Y₂GeMoO₈ (I4̄, #82) by r2SCAN -> Kurtz–Perry effective second-harmonic generation coefficient dKP 2.80 pm/V, maximum SHG coefficient d for parallel pump and harmonic polarizations 3.83 pm/V, Miller δ 0.074 pm/V
Rb₂(N₃)I (P4/mbm, #127) by HSE06 -> ε∞ 2.78, index of refraction 1.67, birefringence magnitude 0.125, normal-incidence reflectance below the band gap 0.063, optical polarizability 13.6 Å³ per formula unit
beta-zirconium(IV) molybdate, T = 600 K by r2SCAN -> phonon thermal conductivity 1.5 W/m·K, isotopically pure κph 1.5 W/m·K, lattice thermal conductivity at a crystallite size of 100 nm 1.5 W/m·K, lattice heat diffusivity 0.53 mm²/s, constant-volume heat capacity 2.86 MJ/(m³ K), mode-heat-capacity-weighted average anharmonic linewidth as a percentage of frequency 6.8
Ag₅PTe₂S₄ (Amm2, #38), mobile holes (h⁺) by HSE06+SOC -> thermopower at 600 K for a doping level of 1e+18 cm⁻³ -31 μV/K, thermopower at 600 K for a doping level of 1e+19 cm⁻³ 10 μV/K, thermopower at 600 K for a doping level of 1e+20 cm⁻³ 161 μV/K, thermopower at 600 K for a doping level of 1e+21 cm⁻³ 46 μV/K
Zn₂ScSbO₆ (R3, #146), T = 300 K by r2SCAN -> phonon thermal conductivity along the a axis 4.7 W/m·K, κL,b 4.7 W/m·K, LTC along the c-axis 4.5 W/m·K
Ba3W2O9 (R-3c) by r2SCAN -> average linear thermal expansivity at room temperature 18.7 10⁻⁶/K, average Gruneisen parameter at room temperature 1.86, thermal pressure coefficient at room temperature 4.1 MPa/K, relative volume increase due to zero-point motion 0.68 % of volume, equilibrium volume at room temperature 15.18 A^3/atom, density ρ at room temperature 7.22 g/cm^3; vs experiment: volume = 14.77 Å³/atom (diffraction)
Ag₂TeO₄ (silver(I) tellurate) (C2/m, #12), T = 300 K by r2SCAN -> 50% quantile of the κL-weighted phonon frequency distribution 90 cm-1, 90% quantile of the κL-weighted phonon frequency distribution 297 cm-1
NaErO₂ (R3̄m, #166) by r2SCAN -> one-dimensional rms displacement of Na atoms at 0 K 0.064 Å, one-dimensional rms displacement of Er atoms at 0 K 0.030 Å, one-dimensional rms displacement of O atoms at 0 K 0.054 Å
CaMo₂O₇ (P2₁, #4) by r2SCAN -> dNN(Mo–O) 1.70 Å, dNN(Ca–O) 2.27 Å
HfSnO₃ (R3̄, #148), CB electrons by HSE06+SOC -> thermopower at 900 K for a doping level of 1e+18 cm⁻³ -760 μV/K, thermopower at 900 K for a doping level of 1e+19 cm⁻³ -561 μV/K, thermopower at 900 K for a doping level of 1e+20 cm⁻³ -363 μV/K, thermopower at 900 K for a doping level of 1e+21 cm⁻³ -164 μV/K
BiTeS (C2/m, #12), mobile holes (h⁺) by r2SCAN+SOC (remark: The undoped crystal's own electrons and holes change the coefficient by 10 μV/K or more up to 10²⁰ per cm³ at 300 K, up to 10²⁰ at 600 K and up to 10²¹ at 900 K, and the second set's often at heavier doping and lower temperature too. Those values, of which some even have their sign reversed, hang on the overlap, and on giving electrons and holes the same relaxation time. r2SCAN can close a real gap. HSE06 gives these bands no gap) -> thermopower at 600 K for a doping level of 1e+18 cm⁻³ -111 μV/K, thermopower at 600 K for a doping level of 1e+19 cm⁻³ -109 μV/K, thermopower at 600 K for a doping level of 1e+20 cm⁻³ -85 μV/K, thermopower at 600 K for a doping level of 1e+21 cm⁻³ 39 μV/K
InAlO₃ (P6₃/mmc, #194) by r2SCAN -> average total dielectric constant (electronic + ionic) 9.7, mean energy ⟨ħω⟩ of the polar phonon modes 82 meV, ⟨ħω_ph⟩ 51 meV
Mg₂Si₂As₃P (C2, #5), mobile holes (h⁺) by HSE06+SOC -> largest ratio of power factor to scattering time at room temperature 18 ×10¹⁰ W/(m K² s), largest ratio of power factor to scattering time at 600 K 43 ×10¹⁰ W/(m K² s), largest ratio of power factor to scattering time at 900 K 59 ×10¹⁰ W/(m K² s)
YMgAlS₄ (Imma, #74) by r2SCAN -> F_vib(50 K) 43 meV per atom, F_vib(100 K) 41 meV per atom, F_vib(200 K) 27 meV per atom, F_vib(298 K) 5 meV per atom, F_vib(600 K) -106 meV per atom, F_vib(1000 K) -312 meV per atom
MnInGaF₆ (P312, #149) by r2SCAN+U (remark: without LO-TO splitting) -> maximum zone-center phonon frequency (no LO-TO splitting) 508 cm-1
KTl (P6₃/mmc, #194) by r2SCAN+SOC (remark: The undoped crystal's own electrons and holes change the coefficient by 10 μV/K or more up to 10²⁰ per cm³ at 300 K, up to 10²⁰ at 600 K and up to 10²⁰ at 900 K, and the second set's often at heavier doping and lower temperature too. Those values, of which some even have their sign reversed, hang on the overlap, and on giving electrons and holes the same relaxation time. r2SCAN can close a real gap. HSE06 gives these bands no gap) -> intrinsic a-axis conductivity per unit relaxation time (σa/τ) at room temperature 4.4 ×10¹⁸ per Ω m s, intrinsic a-axis conductivity per unit relaxation time (σa/τ) at T = 600 K 11 ×10¹⁸ per Ω m s, intrinsic a-axis conductivity per unit relaxation time (σa/τ) at T = 900 K 18 ×10¹⁸ per Ω m s, undoped electrical conductivity over relaxation time along the c axis at room temperature 0.55 ×10¹⁸ per Ω m s, undoped electrical conductivity over relaxation time along the c axis at 600 K 2.4 ×10¹⁸ per Ω m s, undoped electrical conductivity over relaxation time along the c axis at 900 K 6.3 ×10¹⁸ per Ω m s